Simulation summary

1. tetragonal intermetallic Al2CoRu (P4/mmm, tetragonal): r²SCAN computed VBM–CBM gap 0.00 eV
2. Sn3S2Te2Se2, nanosheet: PBE+D3 computed VBM–CBM gap 0.54 eV
3. rhombohedral PbTl2GeTe2 (R3m, rhombohedral), nanosheet, thickness of 2 layers: LDA computed VBM–CBM gap 0.00 eV
4. KF (Fm-3m), (001) surface, 8.1 Å film: PBE+D3(BJ) computed VBM–CBM gap 5.12 eV; vs experiment: bulk KF (Fm-3m): band gap = 10.8 eV
5. InBAlAs3 (Imm2), (100) surface, 3.8 Å film: revPBE+D3(BJ) computed VBM–CBM gap 0.61 eV
6. monoclinic ordered Mg0.75Zn0.25O(0 1 0) slab (C2/m, monoclinic), slab thickness = 6.0 Å: PBE+D3(BJ) computed VBM–CBM gap 1.37 eV
7. Mg2SSe (P3m1), (11-20) surface, 10.3 Å film: PBE computed VBM–CBM gap 2.93 eV
8. monoclinic magnesium zinc cadmium oxide MgZnCdO3 (Cm, monoclinic): HSE06@PBE computed VBM–CBM gap 2.45 eV
9. MgSiSb2 (Pna21), (010) surface, 9.0 Å film: PBE+D3(BJ) computed VBM–CBM gap 0.81 eV
10. tetragonal MgZn2S2Se(1 0 0) slab (I-4m2, tetragonal), slab thickness = 8.0 Å: PBE+D3(BJ) computed VBM–CBM gap 2.31 eV
11. orthorhombic Ba2SrZr2SnO9 (Cmmm, orthorhombic): r²SCAN computed VBM–CBM gap 4.24 eV
12. orthorhombic cobalt nickel aluminum arsenide CoNiAlAs(0 1 0) slab (Pmc2_1, orthorhombic), slab thickness = 5.7 Å: LDA computed VBM–CBM gap 0.00 eV
13. tetragonal lead(II) oxide (P4/nmm, tetragonal), nanosheet, thickness of 3 layers: LDA computed VBM–CBM gap 1.51 eV; vs experiment: bulk PbO (α-PbO litharge, tetragonal, P4/nmm): band gap = 1.92 eV
14. Ag2O, (111) film, about 8 Å thick, with S for the outermost O: revPBE computed VBM–CBM gap 0.94 eV
15. triclinic tin silicide SnSi2 (P-1, triclinic): HSE06 computed VBM–CBM gap 0.78 eV
16. YScInN3 (Imm2), (100) surface, 10.0 Å film: PBE0 computed VBM–CBM gap 1.45 eV
17. monoclinic In2HfSiO7 (Cm, monoclinic): HSE06@PBE computed VBM–CBM gap 4.40 eV
18. wurtzite magnesium telluride(10-10) slab, slab thickness = 7.9 Å: HSE06@PBE computed VBM–CBM gap 3.31 eV; vs experiment: bulk MgTe (β, wurtzite, P63mc): band gap = 3.49 eV (direct)
19. trigonal intermetallic AuAg2(0001) slab (P-3m1, trigonal), slab thickness = 21.7 Å: PBEsol computed VBM–CBM gap 0.00 eV
20. HfZrO4 (P21/m): HSE06@PBE computed VBM–CBM gap 6.27 eV
21. CdP2 (I4122): HSE06@PBE computed VBM–CBM gap 1.45 eV; vs experiment: CdP2 (phase not stated): band gap = 2.02 eV
22. monoclinic ordered Ge0.5Si0.5O2 (P2_1, monoclinic): HSE06@PBE computed VBM–CBM gap 6.10 eV
23. cesium hexaiodostannate double perovskite: HSE06 computed VBM–CBM gap 0.71 eV
24. orthorhombic ordered Cs0.5K1.5PO3F (Pmn2_1, orthorhombic): r²SCAN computed VBM–CBM gap 5.12 eV